Simulation summary

PET-MAD-S 1.6 (machine-learned potential) run on W2NbSiGe5 (space group Cm) finished: formation energy = -0.05 eV/atom
PBE+D3(BJ) run on AlB3N3Sb (space group Pmm2) finished: formation energy = 0.04 eV/atom
MACE-MPA-0 (machine-learned potential) run on Ge2CdZnO4 (space group Pm) finished: formation energy = -1.21 eV/atom
PBEsol run on cubic BaTiO3 (space group Pm-3m), started as Pm-3m finished: formation energy = -3.22 eV/atom; vs experiment: BaTiO3 (P4mm): formation enthalpy -1660 kJ/mol (298 K, Barin's thermochemical tables)